Relaxed structures from a DFT study of Pd on Hf's site in HfS2 (P-3m1)

They can include metastable forms and reference structures, such as a clean host or a free molecule. Learned potentials proposed many of the starting structures, and made any amorphous part.

A periodic cell (Hf17PdS36, charge -2), relaxed in HSE06 with forces of up to 0.11 eV/Å left:
54
Lattice="10.8913 0 0 5.4457 9.4321 0 0 0 11.7602" pbc="T T T"
Hf 8.969 9.424 0.007
Hf 10.907 6.313 0.055
Hf 9.143 3.132 0.177
Hf 12.621 3.109 0.173
S 7.162 8.364 1.338
S 14.627 8.381 1.335
S 5.449 5.253 1.351
S 9.013 5.347 1.409
S 12.784 5.338 1.403
S 10.895 8.412 1.42
S 3.659 2.074 1.468
S 7.229 2.08 1.47
S 10.885 2.427 1.717
S 5.449 1.048 4.446
S 5.451 7.345 4.443
S 9.084 7.344 4.443
S 12.711 7.345 4.447
S 1.825 1.051 4.455
S 9.08 1.05 4.456
S 3.63 4.181 4.451
S 7.273 4.185 4.452
S 10.895 4.197 4.477
Hf 0.007 0.006 5.879
Hf 3.636 0 5.88
Hf 7.264 0.008 5.878
Hf 1.819 3.142 5.894
Hf 5.452 3.134 5.882
Hf 9.084 3.142 5.898
Hf 3.639 6.285 5.865
Hf 7.263 6.288 5.863
Hf 10.894 6.301 5.879
S 3.639 2.091 7.316
S 7.261 2.093 7.319
S 10.897 2.094 7.321
S 5.454 5.235 7.285
S 9.075 5.246 7.307
S 12.716 5.247 7.306
S 7.267 8.384 7.301
S 10.897 8.39 7.311
S 14.525 8.383 7.298
S 5.452 7 10.032
S 5.443 1.019 10.343
S 9.109 7.358 10.294
S 12.681 7.364 10.295
S 1.704 1.038 10.433
S 9.184 1.058 10.433
S 3.555 4.093 10.355
S 7.326 4.087 10.351
S 10.889 4.181 10.408
Hf 3.717 6.33 11.588
Hf 7.191 6.314 11.583
Hf 5.431 3.124 11.704
Pd 5.446 9.399 11.749
Hf 7.37 0.018 11.758

A periodic cell (Hf17PdS36), relaxed in DD-RSH-CAM:
54
Lattice="10.8913 0 0 5.4457 9.4321 0 0 0 11.7602" pbc="T T T"
Pd 0.003 0.001 0.016
Hf 7.297 0.005 0.017
Hf 5.441 3.139 0.007
Hf 9.082 3.137 0.015
Hf 12.691 3.125 0.014
Hf 3.652 6.31 0.018
Hf 7.254 6.293 0.016
Hf 10.898 6.294 0.022
Hf 9.047 9.429 0.015
S 10.885 1.986 1.399
S 3.627 2.095 1.446
S 7.261 2.099 1.449
S 12.715 5.238 1.45
S 7.161 8.431 1.402
S 10.895 8.394 1.448
S 14.628 8.442 1.412
S 5.448 5.234 1.451
S 9.077 5.239 1.458
S 10.892 4.187 4.447
S 9.071 7.34 4.448
S 12.712 7.339 4.447
S 1.817 1.049 4.458
S 9.075 1.049 4.457
S 5.446 1.055 4.462
S 3.635 4.19 4.463
S 7.256 4.19 4.462
S 5.446 7.336 4.458
Hf 0 0.001 5.895
Hf 3.629 0 5.895
Hf 7.263 0.001 5.894
Hf 1.814 3.143 5.894
Hf 5.445 3.145 5.909
Hf 9.077 3.144 5.894
Hf 3.632 6.29 5.895
Hf 7.26 6.289 5.895
Hf 10.892 6.288 5.88
S 3.625 2.094 7.342
S 7.266 2.093 7.341
S 10.891 2.098 7.331
S 5.446 5.246 7.343
S 9.081 5.243 7.327
S 12.701 5.243 7.326
S 7.262 8.384 7.332
S 10.891 8.378 7.326
S 14.521 8.384 7.331
S 5.451 1.038 10.343
S 3.628 4.2 10.34
S 7.261 4.192 10.332
S 10.891 4.196 10.341
S 9.075 7.333 10.343
S 12.713 7.338 10.346
S 1.717 0.993 10.38
S 9.183 1 10.389
S 5.456 7.45 10.392

A periodic cell (Hf17PdS36, charge -1, net moment 1 μB), relaxed in DD-RSH-CAM:
54
Lattice="10.8913 0 0 5.4457 9.4321 0 0 0 11.7602" pbc="T T T"
Pd 0.001 -0.001 0
Hf 10.907 6.304 0.035
Hf 9.011 9.418 0.011
Hf 9.109 3.136 0.077
Hf 12.649 3.117 0.088
S 3.643 2.086 1.448
S 7.244 2.092 1.445
S 5.448 5.241 1.395
S 9.051 5.285 1.435
S 12.748 5.285 1.427
S 7.179 8.397 1.374
S 10.901 8.399 1.431
S 14.62 8.421 1.36
S 10.883 2.161 1.527
S 1.821 1.047 4.448
S 5.451 1.049 4.446
S 9.079 1.047 4.447
S 7.262 4.19 4.45
S 5.45 7.337 4.446
S 9.079 7.342 4.441
S 12.713 7.344 4.439
S 3.64 4.19 4.45
S 10.896 4.19 4.453
Hf 0.003 0.002 5.88
Hf 3.636 0.002 5.88
Hf 7.266 0.003 5.88
Hf 1.824 3.14 5.884
Hf 5.45 3.138 5.888
Hf 9.076 3.139 5.884
Hf 3.634 6.292 5.877
Hf 7.266 6.291 5.876
Hf 10.898 6.296 5.873
S 3.636 2.092 7.323
S 7.264 2.091 7.323
S 10.896 2.098 7.314
S 5.449 5.241 7.31
S 9.084 5.241 7.308
S 12.708 5.242 7.309
S 7.267 8.386 7.31
S 10.897 8.387 7.313
S 14.524 8.385 7.311
S 5.456 7.269 10.232
S 5.438 1.031 10.328
S 3.591 4.147 10.334
S 7.289 4.146 10.326
S 9.097 7.34 10.315
S 12.694 7.346 10.311
S 1.719 1.012 10.401
S 9.161 1.034 10.387
S 10.891 4.191 10.363
Hf 7.329 0.015 11.748
Hf 5.432 3.127 11.725
Hf 3.688 6.317 11.673
Hf 7.23 6.298 11.683

A periodic cell (Hf17PdS36, charge -2), relaxed in DD-RSH-CAM:
54
Lattice="10.8913 0 0 5.4457 9.4321 0 0 0 11.7602" pbc="T T T"
Hf 8.971 9.424 0.007
Hf 10.907 6.311 0.057
Hf 9.14 3.133 0.178
Hf 12.624 3.109 0.174
S 7.162 8.364 1.335
S 14.629 8.381 1.332
S 5.45 5.253 1.352
S 9.012 5.348 1.415
S 12.785 5.338 1.409
S 10.895 8.412 1.425
S 3.663 2.074 1.471
S 7.226 2.079 1.472
S 10.886 2.429 1.72
S 5.449 1.048 4.444
S 3.628 4.182 4.447
S 7.274 4.184 4.448
S 5.451 7.345 4.438
S 9.084 7.343 4.441
S 12.71 7.343 4.443
S 1.823 1.052 4.452
S 9.081 1.052 4.453
S 10.896 4.196 4.473
Hf 0.006 0.005 5.879
Hf 3.635 0.001 5.88
Hf 7.266 0.006 5.878
Hf 1.819 3.143 5.895
Hf 5.451 3.135 5.881
Hf 9.085 3.143 5.898
Hf 3.639 6.286 5.864
Hf 7.262 6.288 5.862
Hf 10.895 6.299 5.88
S 3.64 2.092 7.32
S 7.261 2.094 7.321
S 10.897 2.093 7.325
S 5.453 5.236 7.288
S 9.074 5.247 7.311
S 12.718 5.248 7.311
S 7.267 8.382 7.305
S 10.897 8.389 7.314
S 14.526 8.382 7.302
S 5.452 7 10.032
S 5.443 1.019 10.338
S 3.553 4.093 10.35
S 7.327 4.086 10.345
S 9.113 7.357 10.29
S 12.677 7.361 10.291
S 1.704 1.039 10.435
S 9.182 1.059 10.434
S 10.889 4.181 10.407
Hf 3.713 6.328 11.587
Hf 7.195 6.312 11.583
Hf 5.431 3.126 11.702
Hf 7.368 0.016 11.757
Pd 5.446 9.404 11.751
